Computed values

Within r²SCAN+D4, averaged at 300 K, LuI3 (P63/mmc) is found to have an avg. mh* of 1.12 mₑ.
Within r²SCAN, Ti2RbO2F5 (Pmmm) is found to have a cell volume per atom of 14.9 Å³ per atom.
ZrPI (R-3m) was studied in rev-vdW-DF2, where its cell volume per atom equals 27.6 Å³ per atom.
Experiment gives Fe2P (P-62m) an ordered moment of 2.2 μB (for Fe, the largest, at the site with five P neighbours, by neutron diffraction) and a saturation moment per atom of 0.9567 μB (hexagonal Fe2P type, magnetisation). Fe2P (P-62m) was studied in GGA-PBE, where its site magnetic moment (max.) equals 2.18 Bohr magnetons, its Js equals 1.03 T, its Fermi-level spin polarization magnitude equals 67 % and its energetic preference for ferromagnetism over the lowest-lying alternative ordering equals 13 meV per magnetic atom.